purple plague (AuAl2) (Fm-3m) (-1.5% biaxial strain in the (111) plane) was studied in HSEsol+SOC, where its mean atomic volume equals 17.5 Å^3/atom. In the lab, unstrained AuAl2 (Fm-3m) shows a volume of 18.00 Å³/atom (diffraction). Within optPBE-vdW, SiGe (P-4m2) is found to have a ΔH<sub>f</sub> of 0.02 eV atom⁻¹. ZrSr<sub>6</sub>Se<sub>8</sub> (Fm-3m) was studied in LDA, where its calculated minimum direct band gap equals 1.754 eV. Within r²SCAN, Rb3TlCl4 (I4/mmm) (+3% biaxial strain in the (100) plane) is found to have a wavenumber of the lowest-lying optical phonon at the Brillouin zone centre (negative if imaginary) of -35.47 cm^-1, a mean clamped-ion dielectric constant of 2.568 and a long-wavelength refractive index n<sub>∞</sub> averaged over polarisation directions of 1.603. Al<sub>2</sub>GaInP<sub>4</sub> (P-42m) (+2.4% strain along the [001] axis, no transverse cell relaxation) was studied in GFN1-xTB (tight binding), where its strain energy per atom equals 3.940 meV/atom and its longitudinal stress in uniaxial tension (+) or compression (−) equals 2.297 GPa. Ga4PSb3 (P3m1) was studied in r2SCAN+SOC, where its mean atomic volume equals 26.6 Å^3/atom. ZnCd<sub>6</sub>S<sub>2</sub>Se<sub>5</sub> (R3m) was studied in LDA, where its ΔH<sub>f</sub> equals -0.58 eV atom⁻¹. InRh<sub>7</sub> (Fm-3m) was studied in PET-OMat-S (machine-learned potential), where its wavenumber of the lowest-lying optical phonon at the Brillouin zone centre (negative if imaginary) equals 93.57 cm^-1. Within GGA-PBEsol, Al<sub>4</sub>AsSb<sub>3</sub> (P3m1) (-1.5% uniaxial strain parallel to [0001]) is found to have a calculated minimum direct band gap of 0.224 eV. GaMoHf (I4mm) was studied in vdW-DF3-opt2, where its density of states within about 0.2 eV of the Fermi energy equals 0.990 states/eV per atom and its average Fermi velocity equals 2.448 10⁵ m/s. GaMgLiO<sub>3</sub> (Imm2) was studied in rSCAN, where its calculated energy gap equals 4.21 eV. Al<sub>2</sub>CaAs<sub>2</sub> (R-3m) was studied in LDA, where its shear modulus (VRH average) equals 42.07 GPa, its isotropic Young's modulus in the Voigt–Reuss–Hill (VRH) scheme equals 104.1 GPa, its elastic modulus C<sub>11</sub> equals 133.5 GPa, its elastic modulus C<sub>12</sub> equals 32.01 GPa, its elastic modulus C<sub>13</sub> equals 37.34 GPa and its elastic modulus C<sub>33</sub> equals 113.6 GPa. Within GGA-PBEsol, AgBa<sub>2</sub>As (R-3m) is found to have a mean atomic volume of 37.9 Å^3/atom. Zn<sub>2</sub>Mg<sub>2</sub>Sr<sub>2</sub>Si<sub>3</sub>Ge (C2) was studied in rev-vdW-DF2, where its density of states within about 0.2 eV of the Fermi energy equals 0.255 states/eV per atom. TaPd (P4/nmm) (+3% biaxial strain in the (001) plane, other dimensions held) was studied in r2SCAN+rVV10, where its calculated energy gap equals 0.00 eV. Within PET-OMat-S (machine-learned potential), In<sub>3</sub>Y<sub>6</sub>PN<sub>2</sub> (C2/m) (cell parameters taken from Sc<sub>6</sub>In<sub>3</sub>PN<sub>2</sub>) is found to have a wavenumber of the lowest-lying optical phonon at the Brillouin zone centre (negative if imaginary) of 71.60 cm^-1. Within r²SCAN, AlGaN<sub>2</sub> (P-4m2) is found to have a mean atomic volume of 10.9 Å^3/atom. Within vdW-DF2, NiZr<sub>3</sub>O (Cmcm) is found to have a mean atomic volume of 17.2 Å^3/atom. Within r²SCAN, InScRb<sub>2</sub>I<sub>4</sub>Br<sub>2</sub> (P-1) is found to have a mean clamped-ion dielectric constant of 4.002 and a long-wavelength refractive index n<sub>∞</sub> averaged over polarisation directions of 2.001. Within PET-OMat-S (machine-learned potential), GaIn<sub>4</sub>BP<sub>6</sub> (C222) is found to have a wavenumber of the lowest-lying optical phonon at the Brillouin zone centre (negative if imaginary) of 61.91 cm^-1, an average lattice thermal conductivity at 300 K of 15.51 W/(m·K) and a mean phonon thermal conductivity κ<sub>ph</sub> at 300 K, excluding phonon-isotope scattering of 15.60 W/(m·K). CaHN (I4mm) was studied in optB88-vdW, where its ΔH<sub>f</sub> equals -0.92 eV atom⁻¹. indium gallium zinc oxide (InGaZnO<sub>4</sub>) (R3m) (-1% biaxial strain parallel to (0001)) was studied in r²SCAN, where its lattice parameter along the a axis equals 3.286 Å, its unit cell dimension c equals 26.05 Å, its density equals 6.419 g cm⁻³, its mean nearest-neighbor separation equals 1.982 Å, its shortest Zn nearest-neighbour distance equals 1.972 Å and its first-shell Zn bond distance (max.) equals 1.988 Å. As measured, InGaZnO4 (R-3m) has a density of 6.1 g/cm³ (single crystal, epitaxial film, X-ray reflectivity). Within r2SCAN+rVV10, Al<sub>3</sub>CuP<sub>2</sub>Se<sub>2</sub> (P-4m2) is found to have a ΔH<sub>f</sub> of -0.73 eV atom⁻¹. Al<sub>3</sub>Cd<sub>3</sub>Sb<sub>3</sub>S<sub>2</sub>O (Cm) was studied in GGA-PBEsol, where its mean atomic volume equals 25.1 Å^3/atom.